DFT results

r2SCAN gives orthorhombic TiMoSi2 (#25) ((001) in-plane biaxial strain of +0.75%) a largest Mo–ligand distance in the first coordination shell of 3.140 Å and a strain perpendicular to the (001) plane of -0.797 %. PET-OMat-S+D3(BJ) (machine-learned potential) predicts that GaAl3N4 (Cm) (+2.4% biaxial strain in the (001) plane) has a cell volume per atom of 11.0 Å³/atom. PBE+D3(BJ) predicts that MoReS3Se (P3m1) (+3.6% biaxial strain in the (0001) plane) has a largest atomic spin magnetic moment of 0.417 μ_B, an energy relative to the unstrained structure of 19.57 meV atom⁻¹ and a mean in-plane stress (negative in compression) of 4.694 GPa. HSE06@PBE predicts that cubic perovskite RbMgF3 (Pm-3m) has a calculated Eg^dir of 9.285 eV. PBE+D3(BJ) predicts that monoclinic TiSn3Se8 (#12) ((100) in-plane biaxial strain of -1%) has an energy relative to the unstrained structure of 1.711 meV atom⁻¹ and a mean in-plane stress (negative in compression) of -0.989 GPa. mBJ predicts that orthorhombic InAlAsSb (#46) (Ima2-type ordering) has a calculated band gap of 0.50 eV. MACE-MPA-0 (machine-learned potential) gives ScPO4 (I-4) a cell volume per atom of 21.1 Å³/atom. Experimentally, ScPO4 (I41/amd) has a volume of 10.43 Å³/atom (diffraction). r2SCAN predicts that B-Ta2O5 has an E_form of -3.11 eV per atom. As measured, Ta2O5 (phase not stated) has a formation enthalpy of -2060 kJ/mol.